orthorhombic germanium monosulfide was studied in RPBE (remark: it relaxed far from the starting structure), where its cell volume per atom equals 33.8 Å³ per atom. In experiments on it, the volume is 20.48 Å³/atom (diffraction).

Within PBE+D3, trigonal selenium (P3₂21) is found to have a cell volume per atom of 24.5 Å³ per atom. In the lab, it shows a volume of 27.26 Å³/atom (diffraction).

thenardite (sodium sulphate) (Fddd) was studied in BLYP, where its cell volume per atom equals 13.5 Å³ per atom. As measured, it has a volume of 12.67 Å³/atom (diffraction).

Within HSE06+D3, tetragonal europium diselenide (EuSe₂) (I4/mcm) is found to have a cell volume per atom of 25.2 Å³ per atom.

Within AM05, hcp Mg (P63/mmc) is found to have a cell volume per atom of 22.6 Å³ per atom. When it is measured, the volume is 23.79 Å³/atom (diffraction).

Na2CdGe2S6 (Cc) was studied in DFT-LDA, where its cell volume per atom equals 22.6 Å³ per atom. In experiments on it, the volume is 23.93 Å³/atom (293 K, diffraction).

tetragonal CuBaTeF (P4/nmm) was studied in BLYP, where its cell volume per atom equals 25.1 Å³ per atom.

anglesite (PbSO4) (Pnma) was studied in vdW-DF-cx, where its cell volume per atom equals 13.2 Å³ per atom.

monoclinic cesium dihydrogen phosphate (P2₁/m) was studied in LAK, where its cell volume per atom equals 14.3 Å³ per atom. Experimentally, it has a volume of 14.67 Å³/atom (diffraction).

Within DFT-LDA, tetragonal InBa₃S₄Cl (I4/mcm) is found to have a cell volume per atom of 26.1 Å³ per atom. When it is measured, the volume is 27.93 Å³/atom (296 K, diffraction).

Within r2SCAN+D3, LiSrAl3N4 (P-1) is found to have a cell volume per atom of 11.3 Å³ per atom.

Within rVV10, NaSmP2S6 (P21/c) is found to have a cell volume per atom of 22.2 Å³ per atom. As measured, it has a volume of 21.80 Å³/atom (diffraction).